Simulation summary

InP, +2% strain applied along the [111] axis by Vashishta (force field) => volume 25.5 Å³/atom; vs experiment: unstrained InP (F-43m): volume = 25.27 Å³/atom (diffraction)
NaTaN2 (space group #166) by GGA-PBEsol => volume 11.8 Å³/atom